Li2GeVO5 [P4/nmm] / r2SCAN (remark: the magnetic order is undecided) / maximum on-site magnetic moment: 0.70 μ_B / saturation magnetization: 0.00 T / energy of the lowest non-ferromagnetic order relative to the ferromagnetic state: 0.0 meV per magnetic atom
Bi1 Mn1 O3 [Pnma] / r2SCAN (remark: the magnetic order is undecided) / maximum on-site magnetic moment: 3.30 μ_B / saturation magnetization: 0.77 T / energy of the lowest non-ferromagnetic order relative to the ferromagnetic state: 1 meV per magnetic atom; vs observed: Bi1 Mn1 O3 (monoclinic distorted perovskite, C2/c): saturation moment per atom = 0.784 μB (magnetization); Bi1 Mn1 O3 (monoclinic perovskite, C2): ordered moment = 3.2 μB (for Mn, 20 K, neutron powder diffraction)
Fe1 Ru2 V1 [Fm-3m] / r2SCAN / maximum on-site magnetic moment: 3.37 μ_B / saturation magnetization: 1.03 T / absolute value of the spin polarization at EF: 25 % / energy of the lowest non-ferromagnetic order relative to the ferromagnetic state: 4.5 meV per magnetic atom
O9 Rb2 V4 [C2] / r2SCAN / maximum on-site magnetic moment: 0.65 μ_B / saturation magnetization: 0.00 T / energy of the lowest non-ferromagnetic order relative to the ferromagnetic state: -11 meV per magnetic atom